Computed values

compound, symmetry, system, functional, remark, top zone-centre optical mode [cm-1], lab value
open-framework Si (Si24), Cmcm, +1% biaxial strain in the (010) plane, DFT-LDA, without LO-TO splitting, 524, "unstrained Si (diamond cubic, Fd-3m): highest zone-centre phonon 520 cm⁻¹ (single crystal, micro-Raman)"
tetragonal Bi₂O₂Te, No. 139, +3% uniaxial strain along [001], PET-MAD-S 1.6 (machine-learned potential), without LO-TO splitting, 398, -